DFT results

compound  space group  theory  remark  average volume per atom [Å^3/atom]  experimental value
IrPd3Zn4  #123  MACE-MPA-0 (machine-learned potential)  -  14.3  -
Zr5TiZn6  #65  SevenNet-0 (machine-learned potential)  doubtful: it relaxed to a cell whose proportions differ from the given one's by over 8%  18.1  -
Hf2Nb2Ta3TiC8  #1  GGA-PBEsol  -  11.1  -
TeO3  R-3c  GGA-PBEsol  -  11.7  volume 11.35 Å³/atom (diffraction)
Co7Ni2  #162  r²SCAN  -  10.7  -
Hg4Ag4Pd  #139  MACE-MPA-0 (machine-learned potential)  -  19.7  -
Cd4ZrSc3Bi4  #121  BEEF-vdW  -  27.3  -
TiNb2Mo5  I4/mmm  r²SCAN  -  16.2  -